Simulation summary

Within optB88-vdW, monoclinic Pt<sub>2</sub>SSe<sub>3</sub> (space group Pm, no. 6) (remark: doubtful: it relaxed to a cell whose proportions differ from the given one's by over 8%) is found to have an average volume per atom of 21.3 Å3/atom.
Within PBE+U, tetragonal F<sub>4</sub>FeHg (space group I4/mcm, no. 140) is found to have an average volume per atom of 13.8 Å3/atom.
Within rigid-ion Morse (force field), MgZn3O4 (space group P3m1) (+2% uniaxial strain along [0001]) is found to have an average volume per atom of 11.8 Å3/atom.
cubic Ba<sub>2</sub>MnO<sub>6</sub>Ti (space group Fm-3m, no. 225) was studied in DFT (PBEsol) (remark: not the ground state), where its average volume per atom equals 12.0 Å3/atom.
trigonal CCr<sub>4</sub>Mo<sub>4</sub>N<sub>7</sub> (space group P3m1, no. 156) (+1% (0001) biaxial strain) was studied in DFT (PBE) (remark: doubtful), where its average volume per atom equals 9.3 Å3/atom.
trigonal Cd<sub>3</sub>SeTe<sub>2</sub> (space group P3m1, no. 156) was studied in Stillinger-Weber (force field), where its average volume per atom equals 31.8 Å3/atom.
Within DFT (PBEsol), InP (space group P-6m2) is found to have an average volume per atom of 21.5 Å3/atom. As measured, InP (F-43m) has a volume of 25.27 Å³/atom (diffraction).
Within MACE-MPA-0 (machine-learned potential), tetragonal PbSe<sub>2</sub>Sn<sub>3</sub>Te<sub>2</sub> (space group I4/mmm, no. 139) (-3% (001) biaxial strain) is found to have an average volume per atom of 29.4 Å3/atom.